Simulation summary

GGA-PBEsol gives B2 LuZn a volume of 20.3 Å³/atom. In the lab, it shows a volume of 21.27 Å³/atom (diffraction).
SevenNet-0 (machine-learned potential) predicts that ordered Rb0.5K0.5H in R3m has a volume of 26.0 Å³/atom.
r2SCAN+SOC gives LaYH4 in P4/mmm (superlattice with 1/1 periodicity) a volume of 13.4 Å³/atom.
GGA-PBEsol gives Ca4Pd in Pm-3m a volume of 35.4 Å³/atom.
PET-OMAD-S (machine-learned potential) predicts that GaBP2 in P-4m2 has a volume of 15.4 Å³/atom.
r2SCAN+D3(BJ) gives CsKLi2O2 in Cm a volume of 17.4 Å³/atom.
PET-MAD-S 1.6 (machine-learned potential) gives Ag3TiF7 in R3m (-2% uniaxial strain along [11-20]) a volume of 13.1 Å³/atom.
r2SCAN+SOC gives Hf2ZnN in P63/mmc (at 6 GPa) a volume of 14.9 Å³/atom.
GGA-PBEsol predicts that Ca4AlGa3O10 in Fmm2 has a volume of 12.0 Å³/atom.
HSE06 predicts that Sr3OS2 in P-3m1 has a volume of 23.7 Å³/atom.
HSE06 predicts that Cd2Ni3Si in R-3m has a volume of 13.6 Å³/atom.
r2SCAN+D3(BJ)-ATM gives NaLuP2O6 in R3 a volume of 13.7 Å³/atom.
r2SCAN+SOC gives YPd4CuGa2 in P4/mmm a volume of 15.7 Å³/atom.
PET-OMat-S+D3(BJ) (machine-learned potential) gives BaI2 (barium iodide) in I4/mmm a volume of 46.7 Å³/atom. As measured, BaI2 (Pnma) has a volume of 42.18 Å³/atom (diffraction).
GGA-PBEsol gives Nb6C3N2 in C2/m a volume of 11.7 Å³/atom.
GGA-PBEsol predicts that Ir5Co in P4/mmm has a volume of 13.5 Å³/atom.
HSE12 gives Bi2Sb4As3Se3 in P-1 a volume of 26.1 Å³/atom.
r²SCAN predicts that rhombohedral BaTiO3 in R3m (+0.75% uniaxial strain along [11-20]) has a volume of 13.1 Å³/atom. Experimentally, unstrained BaTiO3 (R3m) has a volume of 12.85 Å³/atom (diffraction).
SevenNet-l3i5 (machine-learned potential) predicts that Mg2CdHgZnTe5 in Cm has a volume of 34.4 Å³/atom.
PET-MAD-S 1.6 (machine-learned potential) predicts that rocksalt mercury sulfide has a volume of 21.2 Å³/atom. In experiments on HgS (F-43m), the volume is 25.05 Å³/atom (diffraction).
LDA predicts that MgCd2S2Se in Imm2 (at 3 gigapascals) has a volume of 23.4 Å³/atom.
GGA-PBEsol gives HfZr4Ag in P4/mmm a volume of 21.1 Å³/atom.
BLYP gives TaRhNi4 in F-43m (+1.5% biaxial strain parallel to (001)) a volume of 13.1 Å³/atom.
HSE06 predicts that tetragonal rutile tin dioxide (+2% biaxial strain parallel to (100)) has a volume of 12.2 Å³/atom. As measured, unstrained SnO2 (P42/mnm) has a volume of 11.92 Å³/atom (diffraction).
HSE06 predicts that Hf3ZrC2N2 in P-6m2 has a volume of 12.1 Å³/atom.
HSE06+D3 gives B2Cl3I3 in Pm (at 4.5 GPa) a volume of 25.8 Å³/atom.
SG4 predicts that CuAlCl4 (cuprous aluminum tetrachloride) in I-4 has a volume of 26.5 Å³/atom. As measured, CuAlCl4 (Pna21) has a volume of 25.06 Å³/atom (293 K, diffraction).
GGA-PBEsol gives Na2HgSiSSe3 in Cm a volume of 24.6 Å³/atom.
r²SCAN predicts that LaCu2BiO2Te2 in P4mm has a volume of 20.1 Å³/atom.
GGA-PBEsol gives Pb4S2SeTe in I-4m2 (at 1 gigapascals) a volume of 27.9 Å³/atom.
SCAN+rVV10 predicts that In2BNP2 in Cm has a volume of 16.9 Å³/atom.
PET-OMat-S+D3(BJ) (machine-learned potential) gives Al4AsP3 in Amm2 a volume of 20.8 Å³/atom.